1. LiAsI4 (C2/m): PET-OMAD-S+D3(BJ) (machine-learned potential) mean atomic volume 29.6 Å³ per atom
2. tetragonal perovskite barium titanium oxide, uniaxial strain ε = +0.5% along [001]: rigid-ion Morse (force field) (remark: doubtful) E(ε) − E(0) 0.130 meV/atom, uniaxial stress σ (positive in tension) 0.647 GPa
3. Ni4Al2BiSb (Pm): PET-OMat-S (machine-learned potential) mean atomic volume 15.3 Å³ per atom
4. Hf5ZrN6 (P2/m), (001)-plane biaxial strain: +2%, cell clamped out of plane: DFT-PBEsol mean density of states in a window of roughly ±0.4 eV centred on E_F 0.295 states/eV per atom, E(ε) − E(0) 17.73 meV/atom, mean in-plane stress (negative in compression) 12.11 GPa
5. ordered AlAs0.75P0.25 (P-43m): GW (G0W0@PBE) calculated E_gap 1.91 eV
6. magnesium titanium trioxide (C2/m), (001)-plane biaxial strain: +4.5%, cell clamped out of plane: MACE-MPA-0+D3(BJ) (machine-learned potential) E(ε) − E(0) 43.33 meV/atom, mean in-plane stress (negative in compression) 12.59 GPa
7. Al7Mo (Pm-3): PET-MAD-S 1.6 (machine-learned potential) polycrystalline shear modulus in the Voigt-Reuss-Hill approximation 63.27 GPa, Hill-averaged Young's modulus 160.1 GPa, second-order elastic constant C11 255.5 GPa, second-order elastic constant C12 43.01 GPa, second-order elastic constant C44 44.10 GPa, Voigt-Reuss-Hill Poisson ratio ν_VRH 0.266
8. ordered W0.25Mo0.75N (C2/m), -2.4% biaxial strain parallel to (100): DFT (r2SCAN) (remark: doubtful: the cell may not be fully relaxed) mean density of states in a window of roughly ±0.2 eV centred on E_F 0.460 states/eV per atom
9. WPt6Al6 (Cm): DFT-PBEsol d_min(W–first shell) 2.621 Å, longest W bond length in the first coordination shell 3.402 Å
10. H2NiO2 (P-3m1), started as P-3m1: hybrid DFT (HSE06) calculated E_gap 4.77 eV [observed: optical gap = 3.7 eV (approximate, p-type, discharged electrode material, optical absorption)]
11. CoNiTe2 (P-3m1), uniaxial strain ε = -1% along [0001]: DFT-PBEsol calculated E_gap 0.00 eV
12. ferrite (elemental iron), -3% biaxial strain parallel to (001): DFT-PBE crystallographic density D_x 8.395 g/cm3, nearest-neighbor distance averaged over all atoms 2.432 Å, d_min(Fe–first shell) 2.432 Å, longest Fe bond length in the first coordination shell 2.432 Å, lattice strain perpendicular to the (001) planes 3.737 % [observed: unstrained Fe (bc cubic, Im-3m): density = 7.86 g/cm³ (293 K)]
13. Cd4SiS6 (Cc), strained +3.6% in shear between [010] and [100]: DFT-PBE calculated minimum direct band gap 1.498 eV [observed: unstrained Cd4SiS6 (monoclinic, Cc): band gap = 2.75 eV]
14. ordered AlAs0.75Sb0.25 (Pmm2), -2.4% biaxial strain parallel to (100): GFN1-xTB (tight binding) lowest zone-center optical phonon frequency (negative if imaginary) -36.03 cm⁻¹
15. zinc-blende carborundum: GW (G0W0@PBE) calculated E_gap 2.15 eV [observed: band gap = 2.3 eV (β (cubic, 3C))]
16. CdCl2-type nickel dichloride, -1.5% biaxial strain parallel to (0001): LDA+U highest spin moment of any atom 1.671 μB [observed: unstrained NiCl2 (R-3m): ordered moment = 2.11 μB (for Ni)]
17. YSc2In2N5 (C2/m): DFT-PBE calculated E_gap 1.41 eV
18. NiNaF3 (Pm-3m), on the lattice of NiHgF3: DFT (r2SCAN) magnetic moment per atom 0.39 μ_B/atom [observed: unstrained NiNaF3 (phase not stated): saturation moment per atom = 0.0118 μB (in a saturating field, 77 K, weak ferromagnetic moment of canted antiferromagnet)]
19. GeSi2 (I-4m2), +0.5% biaxial strain parallel to (001): GFN1-xTB (tight binding) (remark: without LO-TO splitting) highest phonon wavenumber at q = 0 (without LO–TO splitting) 429 cm⁻¹
20. ordered Ta1.5Nb0.5O5 (Pm), uniaxial strain ε = +1.5% along [001]: DFT-PBE E(ε) − E(0) 2.135 meV/atom, uniaxial stress σ (positive in tension) 3.378 GPa
21. AlB3N2As2 (Cm): GFN1-xTB (tight binding) hole effective mass (harmonic mean over directions) 0.316 mₑ
22. TaW4Ru3 (P4/mmm): DFT-PBEsol mean atomic volume 15.1 Å³ per atom
23. LuSi2NbO8 (I-4m2): DFT-PBEsol formation enthalpy -3.06 eV per atom
24. YScAlN3 (P3m1), +0.5% biaxial strain parallel to (0001): DFT-PBEsol calculated E_gap 0.24 eV
25. B3 aluminum monophosphide, uniaxial strain ε = -4.5% along [110]: HSEsol calculated minimum direct band gap 3.820 eV [observed: unstrained AlP (zincblende, F-43m): smallest direct gap = 3.58 eV (300 K)]
26. V4FeS8 (F-43m): PET-OMat-S (machine-learned potential) formation enthalpy -0.81 eV per atom
27. 1T-iron diiodide: r2SCAN+rVV10 cell length a 4.001 Å, c 6.728 Å, crystallographic density D_x 5.513 g/cm3, nearest-neighbor distance averaged over all atoms 2.816 Å [observed: a = 4.048, c = 6.764 Å (CdI2 type), density = 5315 kg/m³ (hexagonal, 298 K)]
28. Sn3ZnS4 (P3m1): TPSS calculated E_gap 0.86 eV
29. VMoS3Se (P3m1), at the lattice parameters of TaMoS3Se: PBE+D3(BJ) mean density of states in a window of roughly ±0.2 eV centred on E_F 0.232 states/eV per atom, spin polarization ratio near the Fermi energy -45.95 %, highest spin moment of any atom 0.705 μB
30. rock-salt tin(II) selenide: DFT-PBE polycrystalline shear modulus in the Voigt-Reuss-Hill approximation 29.45 GPa, Hill-averaged Young's modulus 73.54 GPa, second-order elastic constant C11 123.5 GPa, second-order elastic constant C12 11.31 GPa, second-order elastic constant C44 18.55 GPa, Voigt-Reuss-Hill Poisson ratio ν_VRH 0.248 [observed: SnSe (Pnma): Young's modulus = 26.4 GPa (ultrasonic pulse echo); SnSe (α, Pnma): shear modulus = 16 GPa, Poisson's ratio = 0.22]
31. NaLaPd10 (P6/mmm): SevenNet-l3i5 (machine-learned potential) (remark: without LO-TO splitting) highest phonon wavenumber at q = 0 (without LO–TO splitting) 250 cm⁻¹
32. BiAl3O6 (Cm): DFT-PBEsol (remark: doubtful: it includes the strain energy of another functional's geometry) formation enthalpy -2.39 eV per atom